Calculated properties

Calculations on Al$_4$IrPt$_3$ (R3) with LDA (remark: doubtful: it includes the strain energy of another functional's geometry) yield a ΔH$_f$ of -0.99 eV atom⁻¹.

With PBE, we obtain for Sc5AlN6 (C2/m) (remark: doubtful: it includes the strain energy of another functional's geometry) a ΔH$_f$ of -1.82 eV atom⁻¹.

Calculations on a sheet of Bi2Te3 with PBEsol yield a calculated minimum direct band gap of 1.265 eV.

Calculations on Ru2IrCuAl4 (Pmmm) (+1.5% biaxial strain in the (100) plane) with PBE yield a mean atomic volume of 13.8 A^3/atom.

With GW (G₀W₀@PBE), we obtain for RbH (Fm-3m) (on the lattice of KH) a calculated band gap of 4.93 eV.

Calculations on ordered GaTe$_{0.5}$Se$_{0.5}$ (P$\bar{6}$m2) ((0001) in-plane biaxial strain of +2.4%) with LDA (remark: without LO-TO splitting) yield a highest Γ-point phonon frequency of 294 cm^-1.

Calculations on caesium lithium molybdate (Cm) with PBEsol (remark: doubtful) yield a reciprocal of the direction-averaged inverse hole effective mass of 7.274 mₑ.

With LDA, we obtain for disilver chromate (Cmcm) (fixed Na$_2$CrO$_4$ cell) (remark: doubtful) a CBM effective mass of 1.40 mₑ.

With PBE, we obtain for Al$_2$BiLaO$_6$ (P$\bar{3}$m1) a reciprocal of the direction-averaged inverse hole effective mass of 1.998 mₑ.

Calculations on SnSiNSb (P3m1) (P = 2 GPa) with rev-vdW-DF2 yield a volume strain ε$_V$ of -6.642 %.

With PBEsol, we obtain for Co$_2$PdPbO$_4$ (P2/m) (remark: doubtful) a density of electronic states g(E) within roughly 0.2 eV on either side of the Fermi level of 0.309 states/eV per atom.

Calculations on SnNbPb$_2$O$_6$ (I4mm) with SevenNet-0 (machine-learned potential) (remark: doubtful: it relaxed to a cell whose proportions differ from the given one's by over 8%) yield a ΔH$_f$ of -1.70 eV atom⁻¹.

Calculations on NbInLu$_4$O$_{10}$ (Cc) with PBE yield a ΔH$_f$ of -2.94 eV atom⁻¹.

With MACE-MPA-0 (machine-learned potential), we obtain for TaSiAs (P4/nmm) a ΔH$_f$ of -0.52 eV atom⁻¹.

Calculations on MnFeNi2 (Pmmm) (-1% biaxial strain in the (001) plane) with PBEsol yield a magnetization M of 0.00 Bohr magnetons per atom.

Calculations on SnGe$_{11}$ (P3m1) with GFN1-xTB (tight binding) (remark: without LO-TO splitting) yield a highest Γ-point phonon frequency of 242 cm^-1.

Calculations on elemental bismuth-IV (Cmce) with PBEsol yield a unit cell dimension a of 11.34 Å, a b of 6.663 Å, a lattice parameter c of 6.533 Å, a crystallographic density D$_x$ of 11.24 g/cm³, an avg. NN distance r$_{NN}$ of 3.292 Å and a minimum distance from Bi to its nearest neighbors of 3.251 Å. Measurements on Bi (Cmce) find a = 4.53, c = 4.87 Å (film, 1 layer, 295 K, STM, on the paper's own axes). Measurements on Bi (R-3m) find a density of 9.747 g/cm³ (at STP).

Calculations on ordered Cs$_{0.75}$Rb$_{0.25}$Cl (Cmmm) (+2% uniaxial strain parallel to [010]) with PET-OMat-S (machine-learned potential) yield an elastic strain energy of 1.403 meV per atom and a uniaxial normal stress (compression negative) of 0.624 GPa.

Calculations on Ag2VSiO5 (P4/nmm) with PBE+U yield a maximum site-projected spin moment of 1.060 μB.

With PBE, we obtain for ordered CaW$_{0.5}$Mo$_{0.5}$O$_4$ (C2) ((010) biaxial strain, ε$_∥$ = +1%, ε$_⊥$ = 0) a calculated band gap of 3.24 eV.

With r2SCAN, we obtain for a sheet of ferrous telluride a magnetization M of 1.25 Bohr magnetons per atom.

Calculations on Ta2V3MoC6 (P3m1) with PET-OMAD-S (machine-learned potential) yield a mean atomic volume of 9.7 A^3/atom.

With PBE, we obtain for ordered Ba$_{0.5}$Sr$_{0.5}$HfO$_3$ (P4/mmm) (remark: doubtful) a ΔH$_f$ of -3.38 eV atom⁻¹.

Calculations on ordered Ba$_{0.5}$Ca$_{0.5}$AuSi (Pmm2) with PBE yield a ΔH$_f$ of -0.58 eV atom⁻¹.

With PBE+U, we obtain for Ba3BVO7 (P63mc) a magnetization M of 0.00 Bohr magnetons per atom.

With SevenNet-0 (machine-learned potential), we obtain for FeCoB2 (Amm2) (+2% uniaxial strain along [100]) a mean atomic volume of 7.9 A^3/atom.

With r2SCAN, we obtain for Pb$_8$HgAu (C222) a calculated band gap of 0.00 eV.

With PBEsol, we obtain for Hf2ZrCN2 (Pm) a ΔH$_f$ of -1.69 eV atom⁻¹.

Calculations on Sc4GaN5 (C2/m) with PET-OMAD-S (machine-learned potential) yield a lowest optical phonon frequency at Γ (imaginary shown as negative) of 113.4 cm^-1.

With PBEsol, we obtain for CdZnSb4 (F222) (remark: doubtful) a density of electronic states g(E) within roughly 0.2 eV on either side of the Fermi level of 0.057 states/eV per atom.

With PBE, we obtain for ordered Hf$_{0.5}$Zr$_{0.5}$O$_2$ (P$\bar{4}$m2) (+2% uniaxial strain parallel to [110]) a calculated band gap of 4.07 eV.

Calculations on halite (common salt) with PBE yield a calculated band gap of 5.18 eV. As measured, it has a band gap of 9.0 eV.